{"formula": "LaYAl2O6", "sg": "R32", "case": "-1% equibiaxial strain in (0001)", "xc": "DFT (PBE)", "remark": "without LO-TO splitting", "highest-frequency Γ mode without LO–TO splitting [1/cm]": 748}
{"formula": "C", "sg": "Fd-3m", "case": "-3% uniaxial strain along [001], other dimensions held", "expt.": "unstrained C (diamond, Fd-3m): highest zone-centre phonon 1332 cm⁻¹ (single crystal, Raman)", "xc": "MACE-MPA-0 (machine-learned potential)", "remark": "without LO-TO splitting", "highest-frequency Γ mode without LO–TO splitting [1/cm]": 1225}
{"formula": "SnPbSSe", "sg": "R3m", "xc": "DFT (PBEsol)", "remark": "without LO-TO splitting", "highest-frequency Γ mode without LO–TO splitting [1/cm]": 185}
{"formula": "hexagonal La2O3", "sg": "P-3m1", "expt.": "highest zone-centre phonon 408 cm⁻¹ (single crystal, Raman spectroscopy)", "xc": "MACE-MPA-0 (machine-learned potential)", "remark": "without LO-TO splitting", "highest-frequency Γ mode without LO–TO splitting [1/cm]": 407}
{"formula": "InAlN2", "sg": "P3m1", "case": "+2% equibiaxial strain in (0001)", "xc": "DFT (PBE)", "remark": "without LO-TO splitting", "highest-frequency Γ mode without LO–TO splitting [1/cm]": 676}
{"formula": "Pb2AlSbO6", "sg": "P4/mmm", "xc": "DFT (PBEsol)", "remark": "without LO-TO splitting", "highest-frequency Γ mode without LO–TO splitting [1/cm]": 769}
{"formula": "CuPt-ordered InGaP2", "sg": "R3m", "case": "uniaxially strained by +0.5% along [0001]", "expt.": "unstrained InGaP2 (alloy, F-43m): highest zone-centre phonon 372 cm⁻¹ (infrared transmission)", "xc": "DFT (PBEsol)", "remark": "without LO-TO splitting", "highest-frequency Γ mode without LO–TO splitting [1/cm]": 349}
{"formula": "Al4PAs3", "sg": "Pmm2", "xc": "GFN1-xTB (tight binding)", "remark": "without LO-TO splitting", "highest-frequency Γ mode without LO–TO splitting [1/cm]": 404}